Computed values

At the r2SCAN+rVV10 level, ordered GaSb0.5P0.5 (P-4m2, No. 115) shows an enthalpy of formation of -0.28 eV/atom.
At the r²SCAN level, Ru3IrO8 (Immm) shows an enthalpy of formation of -1.14 eV/atom.
At the r²SCAN level, PdCr2O6 (Pnnm) shows an enthalpy of formation of -1.57 eV/atom.
At the r²SCAN level, La2NiGa (P2_1/m, No. 11) shows an enthalpy of formation of -0.47 eV/atom.
According to r²SCAN, Ta2TeSe2 (P21/m) has an enthalpy of formation of -0.71 eV/atom.
At the r²SCAN level, Al4SiO8 (P21) shows an enthalpy of formation of -3.22 eV/atom.
At the r²SCAN level, AgCr5S8 (Cm) shows an enthalpy of formation of -0.91 eV/atom.
According to HSE06, ramsdellite TiO2 (Pnma) has an enthalpy of formation of -3.15 eV/atom. In experiments on TiO2 (phase not stated), the formation enthalpy is -944 kJ/mol (298 K).
At the r2SCAN+rVV10 level, aluminum selenide (Cc, No. 9) shows an enthalpy of formation of -0.99 eV/atom. In the lab, it shows a formation enthalpy of -569 kJ/mol (298 K, thermochemical tables).
At the PBEsol level, SrAu2In2 (Pnma, No. 62) shows an enthalpy of formation of -0.56 eV/atom.
At the r²SCAN level, Ba2CaO3 (Fddd, No. 70) shows an enthalpy of formation of -2.83 eV/atom.
At the r²SCAN level, Ti2MoTl (P4/mmm, No. 123) shows an enthalpy of formation of -0.14 eV/atom.